Crystal & Symmetry & Case & experiment & Method & Remark & Result \\
\hline
NbTiN$_{2}$ & I4$_{1}$/amd & - & - & GGA-PBE & - & volume per atom 10.3 Å3/atom \\
WC-type tantalum arsenide & - & +3% equibiaxial strain in (0001), other strain components zero & - & optB88-vdW & - & softest optical mode frequency at q = 0 (negative if unstable) 206.8 cm^-1 \\
ordered AlP$_{0.5}$Sb$_{0.5}$ & R3m & -3% [0001] uniaxial strain & - & PET-MAD-S 1.6+D3(BJ) (machine-learned potential) & - & elastic strain energy 7.963 meV per atom; longitudinal stress in uniaxial tension (+) or compression (−) -3.447 GPa \\
MgZnSe2 & R-3m & - & - & SCAN & - & volume per atom 19.6 Å3/atom \\
Cu$_{2}$SrO$_{2}$ & I4$_{1}$/amd & - & - & GGA-PBE & - & volume per atom 15.2 Å3/atom \\
YNaSi$_{2}$O$_{6}$ & P4/mmm & - & - & GGA-PBEsol & - & volume per atom 9.0 Å3/atom \\
zinc-blende ZnS & F-43m & - & highest zone-centre phonon 277 cm⁻¹ (Raman scattering at room temperature) & GGA-PBEsol & without LO-TO splitting & highest optical phonon frequency at Γ 277 cm^-1 \\
Zn$_{4}$CdMgO$_{6}$ & P2/m & (001) in-plane biaxial strain of -0.8% & - & mBJ & - & effective mass of electrons 0.31 m_0 \\
SnZrPb$_{2}$O$_{6}$ & I4mm & - & - & LAK & doubtful & orientationally averaged effective hole mass (harmonic average) 1.081 m_0 \\
boron nitride (BN) & Fmm2 & +2% [010] uniaxial strain & - & vdW-DF-cx & - & elastic strain energy 0.593 meV per atom; longitudinal stress in uniaxial tension (+) or compression (−) 0.942 GPa \\
In5P2As3 & R3m & +0.75% biaxial strain in the (11-20) plane & - & GFN1-xTB (tight binding) & - & volume per atom 27.6 Å3/atom \\
4H-silicon carbide & P6$_{3}$mc & +2.4% equibiaxial strain in (0001), other strain components zero & unstrained SiC (4H, P63mc): static permittivity 9.7 (300 K) & GGA-PBE & - & static dielectric constant ε$_{0}$ 10.8 \\
iron digermanide (FeGe$_{2}$) & Fmmm & under 10 GPa & - & MACE-MPA-0 (machine-learned potential) & - & volume per atom 13.5 Å3/atom \\
NbTiMo2Si8 & Pm & - & - & PET-OMAD-S (machine-learned potential) & - & softest optical mode frequency at q = 0 (negative if unstable) 122.4 cm^-1 \\
CuPt-ordered In$_{0.5}$Ga$_{0.5}$P & - & - & - & WC & - & volume per atom 23.1 Å3/atom \\
SrCaS2 & R-3m & - & - & LDA & - & volume per atom 23.7 Å3/atom \\